Calculated properties

PET-OMAD-S (machine-learned potential) gives CuInTe2 (R3m) an elastic modulus C44 of 13.31 GPa, a polycrystalline Poisson's ratio ν (Hill average) of 0.336, a polycrystalline longitudinal sound velocity of 3.374 km s⁻¹, a S-wave velocity of the polycrystalline material of 1.679 km s⁻¹ and a Debye temperature derived from elastic moduli of 181.3 K. As measured, CuInTe2 (I-42d) has a longitudinal speed of sound of 3.516 km/s (polycrystal, 295 K, ultrasonic pulse-echo) and a transverse speed of sound of 1.853 km/s (polycrystal, 295 K, ultrasonic pulse-echo). As measured, CuInTe2 (chalcopyrite, I-42d) has a Debye temperature of 191 K (calorimetric, 0 K value, low-temperature specific heat). As measured, CuInTe2 (I-42d) has a Poisson's ratio of 0.313.
PET-OMat-S (machine-learned potential) gives WRuCu2 (I-4m2) an elastic modulus C44 of 94.72 GPa and a polycrystalline Poisson's ratio ν (Hill average) of 0.360.
PET-MAD-S 1.6 (machine-learned potential) gives Cs2HgF5 (P4/mmm) an elastic modulus C44 of 7.31 GPa, a polycrystalline Poisson's ratio ν (Hill average) of 0.303, a polycrystalline longitudinal sound velocity of 2.565 km s⁻¹, a S-wave velocity of the polycrystalline material of 1.364 km s⁻¹ and a Debye temperature derived from elastic moduli of 158.8 K.
PET-OMat-S (machine-learned potential) predicts that tetragonal K2SrIn (P4/mmm, #123) has an elastic modulus C44 of 6.22 GPa, a polycrystalline Poisson's ratio ν (Hill average) of 0.280, a polycrystalline longitudinal sound velocity of 2.406 km s⁻¹, a S-wave velocity of the polycrystalline material of 1.330 km s⁻¹ and a Debye temperature derived from elastic moduli of 119.5 K.
PET-OMAD-S (machine-learned potential) predicts that hexagonal TiHf2B6 (P6/mmm, #191) has an elastic modulus C44 of 226.5 GPa, a polycrystalline Poisson's ratio ν (Hill average) of 0.141, a polycrystalline longitudinal sound velocity of 7.495 km s⁻¹, a S-wave velocity of the polycrystalline material of 4.845 km s⁻¹ and a Debye temperature derived from elastic moduli of 751.9 K.
DFT (PBEsol) predicts that RuPdAs (F-43m) has an elastic modulus C44 of 60.01 GPa, a polycrystalline Poisson's ratio ν (Hill average) of 0.332, a polycrystalline longitudinal sound velocity of 5.491 km s⁻¹, a S-wave velocity of the polycrystalline material of 2.752 km s⁻¹ and a Debye temperature derived from elastic moduli of 368.3 K.
MACE-MPA-0 (machine-learned potential) gives tetragonal LuTiGa (P4/nmm, #129) (remark: doubtful: it relaxed to a cell whose proportions differ from the given one's by over 8%) an elastic modulus C44 of 41.54 GPa, a polycrystalline Poisson's ratio ν (Hill average) of 0.287, a polycrystalline longitudinal sound velocity of 4.203 km s⁻¹, a S-wave velocity of the polycrystalline material of 2.296 km s⁻¹ and a Debye temperature derived from elastic moduli of 277.8 K.
DFT (PBEsol) gives rhombohedral HgCd6SeTe6 (R3m, #160) an elastic modulus C44 of 12.10 GPa, a polycrystalline Poisson's ratio ν (Hill average) of 0.352, a polycrystalline longitudinal sound velocity of 3.153 km s⁻¹, a S-wave velocity of the polycrystalline material of 1.507 km s⁻¹ and a Debye temperature derived from elastic moduli of 156.8 K.